* MgLu2Ga in Fm-3m: MACE-MPA-0 (machine-learned potential) mean atomic volume 23.2 Å³ per atom
* orthorhombic NiCoGeSi in Pmc2₁, orthorhombic: PET-MAD-S 1.6 (machine-learned potential) mean atomic volume 12.4 Å³ per atom
* monoclinic GaAlIn₂O₆ in Cm, monoclinic: GGA-PBEsol mean atomic volume 11.6 Å³ per atom
* MgZnSe2 in P3m1: SevenNet-0 (machine-learned potential) mean atomic volume 25.3 Å³ per atom
* monoclinic Zn₂CdMgO₄ in Pm, monoclinic: PET-OMat-S (machine-learned potential) mean atomic volume 13.4 Å³ per atom
* orthorhombic RuTi₂TaO₈ in Pmmm, orthorhombic: r2SCAN meta-GGA mean atomic volume 10.9 Å³ per atom
* hexagonal AlInO₃ in P6₃/mmc, hexagonal: PW91 mean atomic volume 11.4 Å³ per atom
* cubic Ga₂PtLi in Fm3̄m, cubic: PET-MAD-S 1.6 (machine-learned potential) mean atomic volume 14.2 Å³ per atom [expt.: volume 13.87 Å³/atom (diffraction)]
* 4H-SiC: PET-OMat-S+D3(BJ) (machine-learned potential) mean atomic volume 10.3 Å³ per atom [expt.: SiC (R3m): volume 10.36 Å³/atom (diffraction)]
* tetragonal MgSnS₂ in P4mm, tetragonal: rev-vdW-DF2 mean atomic volume 24.4 Å³ per atom
* NbCoCu in Imma, -2.4% uniaxial strain along [001]: PET-OMat-S (machine-learned potential) mean atomic volume 13.2 Å³ per atom
* CuPt-ordered In₂PAs in R3m, rhombohedral: GGA-PBEsol mean atomic volume 26.6 Å³ per atom
* orthorhombic MgLi₂ in Cmcm, orthorhombic: GGA-PBE mean atomic volume 20.5 Å³ per atom
* L10 NiFe, at a pressure of 1.5 GPa: GGA-PBEsol mean atomic volume 10.7 Å³ per atom [expt.: NiFe (P4/mmm) at ambient pressure: volume 11.49 Å³/atom (diffraction)]
* monoclinic IrOsS₄ in P2/m, monoclinic, at a pressure of 1 GPa: DFT-LDA mean atomic volume 16.1 Å³ per atom
* merenskyite (PdTe₂): r2SCAN meta-GGA mean atomic volume 25.1 Å³ per atom [expt.: volume 23.90 Å³/atom (113 K, diffraction)]
* monoclinic NiPt₃Ge₂Si₂ in Pm, monoclinic, -4.5% (001) biaxial strain: GGA-PBE mean atomic volume 14.8 Å³ per atom
* orthorhombic Nb₃HfO₈ in Immm, orthorhombic, at a pressure of 3 GPa: SevenNet-l3i5 (machine-learned potential) mean atomic volume 12.3 Å³ per atom
* monoclinic SnGeSiN₄ in Pm, monoclinic, +0.5% uniaxial strain parallel to [100]: GGA-PBEsol mean atomic volume 12.8 Å³ per atom
* hexagonal MgLi₇ in P6̄m2, hexagonal: PET-OMat-S (machine-learned potential) mean atomic volume 20.1 Å³ per atom
* monoclinic AlGa₃N₄ in Pm, monoclinic, -1% (001) biaxial strain: GGA-PBE mean atomic volume 11.3 Å³ per atom
* monoclinic VInSe₄ in P2₁/c, monoclinic: MACE-MPA-0 (machine-learned potential) mean atomic volume 22.4 Å³ per atom
* trigonal SnHfSSe₃ in P3m1, trigonal, -1.5% (0001) biaxial strain: PET-OMAD-S+D3(BJ) (machine-learned potential) mean atomic volume 22.3 Å³ per atom
* monoclinic Al₂GaN₂P in P2₁, monoclinic, +1% uniaxial strain parallel to [100]: GGA-PBE mean atomic volume 13.7 Å³ per atom